Calculations on MoNi (Pmma) ([001], [100] shear strain component = +2.25%) with revTPSS yield an electronic density of states near the Fermi level (within about 0.2 eV) of 0.887 states/eV per atom and an average Fermi velocity of 3.248 10⁵ m/s.
With RS-DDH, we obtain for PbHfO3 (lead hafnate) (Cm) a calculated band-gap energy of 3.89 eV. In the lab, PbHfO3 (perovskite, Pbam) shows a band gap of 3.4 eV (optical measurement).
Calculations on AgCu5 (P4/mmm) (under uniaxial strain of -0.75% in the [110] direction) with EAM (force field) yield an energy relative to the unstrained structure of 0.183 meV atom⁻¹ and a uniaxial tensile stress (negative in compression) of -0.605 GPa.
With DD-r2SCANH, we obtain for Li3Y2ScS3Te3 (P31m) a calculated band-gap energy of 2.73 eV.
With DFT (LDA), we obtain for SnSi5 (Cmc21) a cell volume per atom of 23.1 Å³/atom.
Calculations on PdCu3 (I4/mmm) with r2SCAN+SOC yield an electronic density of states near the Fermi level (within about 0.2 eV) of 0.317 states/eV per atom and an average Fermi velocity of 8.254 10⁵ m/s.
With DFT (LDA), we obtain for Cd2HgZnS4 (P3m1) a cell volume per atom of 22.8 Å³/atom.
With DFT-r2SCAN, we obtain for CoPt (P4/nmm) (constrained to the RuPt lattice) an electronic density of states near the Fermi level (within about 0.2 eV) of 0.799 states/eV per atom, an average Fermi velocity of 4.387 10⁵ m/s, a spin polarization near the Fermi level of -57.01 % and a maximum spin magnetic moment on a single atom of 2.154 μ_B. Experimentally, unstrained CoPt (CuAuI type, P4/mmm) has an ordered moment of 1.6 μB (for Co, ordered).
With DFT-PBEsol, we obtain for MgZn5O6 (P3m1) a formation energy per atom of -1.67 eV atom⁻¹.
With DFT-r2SCAN, we obtain for AgInSiS4 (I-4) a frequency of the lowest Γ-point optical mode (negative values denote imaginary frequencies) of 53.85 cm^-1, an orientation-averaged phonon thermal conductivity at room temperature of 2.269 W/(m K), a κL (⊥ c, 300 K) of 2.299 W/(m K), a phonon thermal conductivity along the c-axis at room temperature of 2.209 W/(m K) and a mean κ_lat of the monoisotopic crystal at room temperature of 2.285 W/(m K).
Calculations on NbGaF6 (R-3) with LDA (VWN) yield a calculated minimum direct energy gap of 3.434 eV.
With DFT-PBEsol, we obtain for SrPt2In2 (I4/mmm) a bulk resistivity at room temperature of 12.9 μΩ-cm.